Calculated properties

## Li2CO3 (space group P63/mcm)
PBE0 results
formation enthalpy: -1.9 eV per atom
expt.: Li2CO3 (C2/c): formation enthalpy = -1200 kJ/mol (thermochemical compilation)